Zr4Mn3Fe3Co2 in P-6m2, compare: elements; LDA; volume V calculated within the local density approximation (LDA) 13.06 A^3/atom; LDA-calculated formation enthalpy ΔHf at 0 K -0.266 eV/atom; maximum local magnetic moment (LDA) 0.79 Bohr magnetons
LaCo3Ni2 in P6/mmm, compare: mixture; LDA; volume V calculated within the local density approximation (LDA) 13.28 A^3/atom; LDA-calculated formation enthalpy ΔHf at 0 K -0.088 eV/atom; maximum local magnetic moment (LDA) 1.32 Bohr magnetons
SnSO4 in Pnma, compare: mixture; LDA; volume V calculated within the local density approximation (LDA) 12.97 A^3/atom; LDA-calculated formation enthalpy ΔHf at 0 K -1.678 eV/atom; vs experimental value: volume = 13.87 Å³/atom (diffraction), formation enthalpy = -887 kJ/mol
BaTi4O3N3 in I4/mmm, compare: mixture; LDA; volume V calculated within the local density approximation (LDA) 11.13 A^3/atom; LDA-calculated formation enthalpy ΔHf at 0 K -2.693 eV/atom
SrY2Sc2Si2S in P4/nmm, compare: mixture; LDA; volume V calculated within the local density approximation (LDA) 22.47 A^3/atom; LDA-calculated formation enthalpy ΔHf at 0 K -1.084 eV/atom; maximum local magnetic moment (LDA) 0.00 Bohr magnetons
Ti2BO in Cmcm, compare: mixture; LDA; volume V calculated within the local density approximation (LDA) 9.54 A^3/atom; LDA-calculated formation enthalpy ΔHf at 0 K -1.928 eV/atom; maximum local magnetic moment (LDA) 0.00 Bohr magnetons
B20 CoSi in P213, compare: mixture; LDA; volume V calculated within the local density approximation (LDA) 10.29 A^3/atom; LDA-calculated formation enthalpy ΔHf at 0 K -0.770 eV/atom; vs experimental value: formation enthalpy = -94.59 kJ/mol (298 K, Knudsen effusion mass spectrometry)
K2Ba5F12 in R-3m, compare: mixture; LDA; volume V calculated within the local density approximation (LDA) 18.91 A^3/atom; LDA-calculated formation enthalpy ΔHf at 0 K -3.843 eV/atom
W4Mo4Re3Si22 in C2/m, compare: mixture; LDA; volume V calculated within the local density approximation (LDA) 13.00 A^3/atom; LDA-calculated formation enthalpy ΔHf at 0 K -0.473 eV/atom
RhBe in Pm-3m, compare: elements; LDA; volume V calculated within the local density approximation (LDA) 10.18 A^3/atom; LDA-calculated formation enthalpy ΔHf at 0 K -0.616 eV/atom
LiRh3Ga2 in P-3m1, compare: mixture; LDA; volume V calculated within the local density approximation (LDA) 12.53 A^3/atom; LDA-calculated formation enthalpy ΔHf at 0 K -0.669 eV/atom
BaCoGeO in P4/nmm, compare: mixture; LDA; volume V calculated within the local density approximation (LDA) 16.57 A^3/atom; LDA-calculated formation enthalpy ΔHf at 0 K -1.517 eV/atom; maximum local magnetic moment (LDA) 0.00 Bohr magnetons
TcTe7S4O27F in P1, compare: mixture; LDA; volume V calculated within the local density approximation (LDA) 13.48 A^3/atom; LDA-calculated formation enthalpy ΔHf at 0 K -1.433 eV/atom; maximum local magnetic moment (LDA) 2.00 Bohr magnetons
Ti2Mo2Mn in R-3m, compare: elements; LDA; volume V calculated within the local density approximation (LDA) 13.98 A^3/atom; LDA-calculated formation enthalpy ΔHf at 0 K -0.184 eV/atom; maximum local magnetic moment (LDA) 0.00 Bohr magnetons
Mg3WO6 in R-3, compare: mixture; LDA; volume V calculated within the local density approximation (LDA) 10.55 A^3/atom; LDA-calculated formation enthalpy ΔHf at 0 K -2.844 eV/atom
LiGdSiO4 in Pnma, compare: structure; LDA; volume V calculated within the local density approximation (LDA) 11.63 A^3/atom; LDA-calculated formation enthalpy ΔHf at 0 K -3.272 eV/atom; maximum local magnetic moment (LDA) 6.76 Bohr magnetons